Computed values

titanium difluoride (TiF₂) [Fm3̄m] was studied in PBEsol (remark: without LO-TO splitting), where its highest phonon wavenumber at q = 0 (without LO–TO splitting) equals 367 cm-1. CdPbSe₂ [R3̄m] was studied in PBEsol (remark: without LO-TO splitting), where its highest phonon wavenumber at q = 0 (without LO–TO splitting) equals 152 cm-1. Within MS2, B₈Hf₃Ti [P6/mmm] is found to have a density of states within about 0.4 eV of the Fermi energy of 0.109 states/eV per atom. Within PET-MAD-S 1.6 (machine-learned potential), Mo₂RuW [Fm3̄m] is found to have a heat of formation of 0.19 eV/atom. Within PET-MAD-S 1.6+D3(BJ) (machine-learned potential), AlBNP [P3m1] (-1.5% uniaxial strain along [1-100]) (remark: without LO-TO splitting) is found to have a highest phonon wavenumber at q = 0 (without LO–TO splitting) of 814 cm-1. Within r2SCAN, dicalcium nitride (Ca₂N) [R3̄m] (3 GPa) is found to have a density of states within about 0.2 eV of the Fermi energy of 0.281 states/eV per atom, a mean Fermi velocity ⟨vF⟩ of 4.832 10⁵ m/s, an intraband plasma frequency ωp (isotropic average) of 2.844 eV, a basal-plane Drude plasma energy ħω_p of 3.401 eV, a c-axis unscreened plasma energy of 1.063 eV and a mean ρ0 × λ over crystal directions of 29.64 10⁻¹⁶ Ω m². Experimentally, Ca2N (R-3m) at ambient pressure has a plasma energy of 2.78 eV (Drude-Lorentz fit to reflectivity). GaN₄Sc₃ [R3̄m] was studied in PET-MAD-S 1.6 (machine-learned potential), where its average volume per atom equals 10.8 Å³/atom. Within r2SCAN, C₂HfNb [P4/mmm] (superlattice, 1/1 stacking) is found to have a compression modulus of 278 GPa.